- Co₃ZnF₈ [P2/m, no. 10]: PBEsol (remark: doubtful: it includes the strain energy of another functional's geometry) formation energy per atom -1.76 eV/atom
- NbWS₄, two-dimensional (2D) nanosheet: PW91+SOC (remark: doubtful: it includes the strain energy of another functional's geometry) formation energy per atom -0.93 eV/atom
- ZrS2 [P63/mmc]: PBE+D3(BJ) formation energy per atom -1.47 eV/atom [expt.: ZrS2 (α, P-3m1): formation enthalpy = -577.39 kJ/mol (298 K)]
- Mg2PBr [P-6m2]: LDA formation energy per atom -0.85 eV/atom
- ordered Ga₀.₆Al₀.₄Sb [R3m, no. 160]: PBEsol formation energy per atom -0.12 eV/atom
- Ag4In7Sn [P-43m]: PBE formation energy per atom -0.03 eV/atom
- PtS₂ [P-3m1, no. 164]: LDA formation energy per atom -0.55 eV/atom [expt.: formation enthalpy = -110 kJ/mol (at 298 K)]
- NdMnAl₄ [Cmcm, no. 63]: PBE formation energy per atom -0.30 eV/atom
- ordered CdGe₀.₅Si₀.₅O₃ [R3, no. 146]: r²SCAN (remark: doubtful: it includes the strain energy of another functional's geometry) formation energy per atom -1.88 eV/atom
- Ru₄GeC₃ [R3m, no. 160]: r²SCAN (remark: doubtful: it includes the strain energy of another functional's geometry) formation energy per atom 0.44 eV/atom
- ordered Ga₀.₅Al₀.₅Ni [Fm-3m, no. 225]: r²SCAN formation energy per atom -0.52 eV/atom
- α-PbF2 [Pnma]: LDA (remark: doubtful: it includes the strain energy of another functional's geometry) formation energy per atom -2.59 eV/atom [expt.: formation enthalpy = -664 kJ/mol (orthorhombic)]